Task: estimate the HLE17 result for BrCrSe (C2/m, #12) (on the lattice of CrTeBr).
Answer: largest spin moment on one atom 3.673 μB

Task: estimate the r²SCAN result for OSe3Te (P1, #1) (+3% uniaxial strain along [010]) (remark: doubtful: the cells may differ in a second way, such as a distortion that only some of them made, so their differences needn't come from the stated change).
Answer: hole mass (harmonic mean over directions) 1.232 m_e and uniaxial stress, positive in tension 0.278 GPa

Q: What does r²SCAN give for B20 AlPt (-2.4% uniaxial strain along [001], other dimensions held)?
A: The density of states within about 0.2 eV of the Fermi level is 0.179 states/eV per atom, the energy relative to the unstrained cell is 9.000 meV/atom and the uniaxial stress, positive in tension is -8.570 GPa.

Task: estimate the PBEsol+D3(BJ) result for Al4As2GaSb3 (I-4m2, #119) (-1.5% biaxial strain in the (001) plane, other dimensions held).
Answer: calculated smallest direct gap 1.059 eV

Task: estimate the MACE-MPA-0 (machine-learned potential) result for Al4AuNiSr2 (Amm2, #38) (-3% biaxial strain in the (001) plane, other dimensions held).
Answer: energy relative to the unstrained cell 23.66 meV/atom and mean in-plane stress, positive in tension -6.139 GPa

Task: estimate the BEEF-vdW result for GaMnMo4Se8 (F-43m, #216) (-3% biaxial strain in the (111) plane, other dimensions held).
Answer: net magnetic moment 0.29 μB/atom

Task: estimate the HSE result for NbCr3Al2C2 (P3m1).
Answer: density of states within about 0.2 eV of the Fermi level 0.304 states/eV per atom, shear modulus (Hill average) 143.8 GPa, Young's modulus (Hill average) 350.1 GPa, elastic constant C11 384.8 GPa, elastic constant C12 105.2 GPa and elastic constant C13 131.9 GPa

Q: What does r2SCAN+D3(BJ) give for C40H42 (P-1) (at 1 GPa)?
A: The calculated band gap is 1.47 eV.
As measured, C40H42 (P-1) has an optical gap of 2.47 eV (film, optical absorption onset).

Q: What does MS0 give for Ag2Se2SiTe2Zn (C2, #5) (-2% uniaxial strain along [100])?
A: The calculated band gap is 0.66 eV.

Q: What does r²SCAN give for Cu2HfSe4Tl2 (C2/m, #12)?
A: The lattice constant a is 14.38 Å, the lattice constant b is 3.904 Å, the lattice constant c is 7.963 Å, the density is 8.097 g/cm³, the mean distance to the nearest neighbour is 2.641 Å and the β of the conventional cell is 109.0 °.

Task: estimate the BEEF-vdW result for CuSc2AlO5 (P3m1) (remark: doubtful: it relaxed to a cell whose proportions differ from the given one's by over 8%).
Answer: calculated band gap 0.17 eV

Task: estimate the GGA-PBEsol result for Fr2AsOF5 (I4mm) (-1.6% uniaxial strain along [110]).
Answer: energy relative to the unstrained cell 0.401 meV/atom and uniaxial stress, positive in tension -0.284 GPa

Q: What does TM give for Cu3Mo (P6_3/mmc, #194) (on the lattice of MoCo3)?
A: The density of states within about 0.2 eV of the Fermi level is 0.751 states/eV per atom.

Task: estimate the GGA-PBEsol result for V7Rh (I4/mmm).
Answer: density of states within about 0.2 eV of the Fermi level 0.841 states/eV per atom

Q: What does GGA-PBEsol give for NbCoNO (P4/nmm) (remark: without LO-TO splitting)?
A: The highest zone-center phonon frequency is 687 cm-1.

Task: estimate the r²SCAN result for Ge4SSeTe2 (R3m, #160) (R3m order with 40% unlike pairs).
Answer: volume 25.0 Å³/atom